DFT results

## Pb₂ZrTiO₆ (space group Pmm2)
rVV10+U results
remark: without LO-TO splitting
top optical phonon: 690 cm⁻¹

## willemite-II Si₃N₄, (001) in-plane biaxial strain of +1%
PET-OMAD-S (machine-learned potential) results
volume: 9.7 Å³ per atom
expt.: unstrained Si3N4 (P63/m): volume = 10.40 Å³/atom (295 K, diffraction)